Simulation summary

| compound | space group | case | theory | magnetization M [μB/atom] | experimental value |
|---|---|---|---|---|---|
| cubic EuTe | No. 225 | - | WC | 3.49 | - |
| pyrochlore Cd₂Re₂O₇ | - | - | DFT (PBEsol) | 0.09 | - |
| hexagonal NiVN₂Br₂ | No. 187 | - | rev-vdW-DF2 | 0.38 | - |
| tetrataenite (NiFe) | - | - | WC | 1.57 | NiFe (alloy, Fm-3m): saturation moment per atom = 1.64 μB (magnetic induction) |
| Cu2GaVSe4 | I-4 | on the lattice of Cu2GaAlSe4 | DFT (PBEsol) | 0.25 | - |
| monoclinic RbCr₂Mn₂O₈ | No. 12 | - | r2SCAN meta-GGA | 0.85 | - |
| FeOCl | - | 2D sheet | DFT (PBEsol) | 1.36 | - |
| orthorhombic Ti₂TaCo₆Al₃ | No. 25 | +0.5% biaxial strain in the (001) plane | DFT (PBEsol) | 0.04 | - |
| tetragonal Cs₂MnHgF₆ | No. 139 | - | PBE+U | 0.00 | - |
| tetragonal NbNi₉Al₂ | No. 123 | - | DFT (PBE) | 0.02 | - |
| Ag2GaVTe4 | I-4 | +2% uniaxial strain along [001] | DFT-LDA | 0.25 | - |
| VWSe4 | - | sheet | vdW-DF-cx | 0.11 | - |